Compound	Space group	System	Method	Remark	Result	experiment
MnPSe3 (manganese phosphorus triselenide)	No. 148	-	LDA	not the ground state	max. atomic spin moment ms 4.306 Bohr magnetons	ordered moment = 4.74 μB (for Mn, 4.2 K, neutron powder diffraction)
As4P3I3	-	sheet	HSE06@PBE	doubtful	VBM depth below vacuum 5.6 eV	-
TaN	P-62m	-0.75% biaxial strain in the (10-10) plane	r²SCAN	-	electronic density of states near the Fermi level (within about 0.2 eV) 0.084 states/eV per atom; strain-induced change in total energy 2.827 meV/atom; avg. in-plane stress (+ = tension) -5.126 GPa	-
Li2Cr3TeO8	No. 166	-	PBEsol	-	net spin moment 0.6 Bohr magnetons per atom	-